DFT results

- CdZn3S2Te2 [P-4m2], +0.8% biaxial strain in the (001) plane: LDA mean atomic volume 24.5 Å³/atom
- Sc2In2As3N [I4/mmm, no. 139]: PBEsol mean atomic volume 19.4 Å³/atom
- CuPt-ordered InAlP2 [R3m, no. 160]: PBE mean atomic volume 23.5 Å³/atom
- SbBP2 [P3m1]: PBEsol mean atomic volume 17.3 Å³/atom
- InGaSe2 [P-3m1], -1.2% biaxial strain in the (0001) plane: LDA mean atomic volume 25.2 Å³/atom
- Cs2WI6 [Fm-3m, no. 225]: MACE-MPA-0 (machine-learned potential) mean atomic volume 46.8 Å³/atom
- BaCuTiO4 [I4mm, no. 107], at 6 GPa: PBEsol mean atomic volume 12.0 Å³/atom
- PbZn2S2Se [P3m1, no. 156]: PBE mean atomic volume 25.8 Å³/atom
- cubic perovskite LAO, (110)-plane biaxial strain: +3%: PET-OMat-S (machine-learned potential) mean atomic volume 11.6 Å³/atom; vs measured: unstrained LaAlO3 (Pm-3m): volume = 11.08 Å³/atom (diffraction)
- InGaAl3As5 [Imm2, no. 44]: GFN1-xTB (tight binding) mean atomic volume 22.9 Å³/atom
- TiWCr2C2 [P4mm, no. 99], +0.75% [110] uniaxial strain: PET-MAD-S 1.6 (machine-learned potential) mean atomic volume 10.9 Å³/atom
- bismuth telluride [R-3m, no. 166], (0001)-plane biaxial strain: -0.75%: PET-OMAD-S+D3(BJ) (machine-learned potential) mean atomic volume 31.4 Å³/atom; vs measured: unstrained Bi2Te3 (R-3m): volume = 33.95 Å³/atom (diffraction)
- BiScO3 [R3c]: PBE mean atomic volume 14.0 Å³/atom; vs measured: BiScO3 (C2): volume = 13.73 Å³/atom (diffraction)
- ilmenite cadmium metastannate [R-3, no. 148]: PET-MAD-S 1.6 (machine-learned potential) mean atomic volume 13.0 Å³/atom
- MoVS4 [P-6m2], -3.6% biaxial strain in the (0001) plane: PBE+D3(BJ) mean atomic volume 15.9 Å³/atom
- Al4P3As [R-3m, no. 166]: r2SCAN mean atomic volume 16.6 Å³/atom